crystal, symmetry, system, experimental value, method, calculated smallest direct gap [eV]
Pb2SnSe2Te, Imm2, -, -, HSE06, 0.317
Ge2SSe, Pmc21, "sheet, 3 layers", "bulk Ge2SSe (alloy, Pnma): smallest direct gap = 1.38 eV (polarised absorption and photoreflectance)", rVV10, 1.137